Simulation summary

Calculations on Ni2Rh3LiO8 in Cm with PBE+U yield a lattice constant a of 10.17 Å, a unit cell dimension b of 6.163 Å, a c-axis lattice parameter of 5.947 Å and a ∠(a, c) of the conventional cell of 124.0 degrees.
Calculations on Si4GeC3 in P-43m (+3% equibiaxial strain in (001), other strain components zero) with DFT-PBE yield a theoretical band-gap energy of 0.0 eV.
With DFT-PBE, we obtain for LuLaO3 in P3m1 a cell volume per atom of 15 Å3/atom.
In experiments on unstrained Co (P63/mmc), the volume is 11.08 Å³/atom (diffraction). Calculations on hcp Co in P63/mmc (+1.6% biaxial strain in the (0001) plane) with PW91 yield a cell volume per atom of 11 Å3/atom.
Calculations on AlGa2In3P6 in P3m1 ((0001)-plane biaxial strain: +2.4%) with HSE06@PBE yield a theoretical smallest direct gap of 1.333 eV.
With DFT-PBE, we obtain for La5Cr3P in P63/mcm a total magnetic moment per atom of 1.3 μB per atom.
Calculations on SrGeCrNbO6 in F-43m with MACE-MPA-0 (machine-learned potential) yield a cell volume per atom of 13 Å3/atom.
With PET-MAD-S 1.6 (machine-learned potential), we obtain for GaAlN2 in P3m1 a cell volume per atom of 11 Å3/atom.
With DFT (LDA), we obtain for ReMoSe3Te in P3m1 (under an applied pressure of 3 GPa) a near-Fermi-level density of states (DOS, window half-width ≈ 0.2 eV) of 0.590 states/eV per atom, a spin polarization P close to the Fermi level of 5.18 % and a largest atomic spin magnetic moment of 0.221 μB.
With DFT-PBE, we obtain for a sheet of Nb2VTaS8 a near-Fermi-level density of states (DOS, window half-width ≈ 0.2 eV) of 0.561 states/eV per atom and a largest atomic spin magnetic moment of 1.215 μB.
Calculations on PtHfS2Se2 in P2/m (shear strain of +3.38% between the [001] and [010] directions) with r2SCAN+rVV10 yield a theoretical band-gap energy of 0.6 eV.
Calculations on Ir3WO8 in C2/m (+1.5% equibiaxial strain in (100), other strain components zero) with DFT-PBE yield a near-Fermi-level density of states (DOS, window half-width ≈ 0.4 eV) of 0.429 states/eV per atom.
With DFT-PBE, we obtain for MoWN2 in P3m1 ((10-10)-plane biaxial strain: -3%) (remark: doubtful: the k-mesh, or the interpolation on it, may be too coarse) a Fermi-surface average of v_F of 3.320 10⁵ m/s.
Calculations on ZnCdO2 in P3m1 (under an applied pressure of 20 GPa) with DFT-PBEsol yield a lattice constant a of 3.163 Å, a c-axis lattice parameter of 5.600 Å, a calculated density of 7.180 g/cm^3, a ⟨d_NN⟩ of 1.931 Å, a smallest first-neighbour distance of zinc of 1.856 Å and a distance from Zn to its farthest first-shell neighbor of 1.928 Å.
Calculations on a sheet of SnZrHfS6 with DFT-r2SCAN yield an EA of 5.9 eV.
With rVV10, we obtain for SnPbGe2Se4 in Pm a hole effective mass m_h* harmonically averaged over directions of 0.355 mₑ.
Calculations on NbTa2P3 in P-62m (under an applied pressure of 4 GPa) with DFT-PBEsol yield a cell volume per atom of 17 Å3/atom.
With DFT-r2SCAN, we obtain for MoNbN2 in P3m1 (shear strain of +0.75% between the [1-100] and [0001] directions) a ⟨d_NN⟩ of 2.175 Å, a smallest first-neighbour distance of niobium of 2.187 Å and a distance from Nb to its farthest first-shell neighbor of 2.283 Å.
Calculations on Sb2Cr2O7 in Fd-3m with PBE+U yield a total magnetic moment per atom of 0.7 μB per atom.
Calculations on In2YN3 in P-3m1 with LDA (VWN)+SOC yield a theoretical smallest direct gap of 0.763 eV.
When unstrained TiZrBa2O6 (alloy, Pm-3m) is measured, the band gap is 3.3 eV (diffuse reflectance). With DFT-PBEsol, we obtain for TiZrBa2O6 in Pmm2 (uniaxial strain ε = -1.6% along [100]) a theoretical band-gap energy of 2.3 eV.
Calculations on a sheet of TiOCl with DFT-PBEsol yield a near-Fermi-level density of states (DOS, window half-width ≈ 0.2 eV) of 0.489 states/eV per atom.
With DFT-PBE, we obtain for CdZn2SeTe2 in P3m1 a single-crystal elastic constant C33 of 81.95 GPa, a single-crystal elastic constant C44 of 15.88 GPa, a Hill-averaged Poisson ratio of 0.313, a v_L (polycrystal) of 3.531 km/s, a polycrystalline transverse sound velocity of 1.842 km/s and a θ_D from elastic constants of 197.5 K.
With PBE+U, we obtain for FeHg2F6 in P-3m1 a lattice constant a of 9.992 Å and a c-axis lattice parameter of 5.192 Å.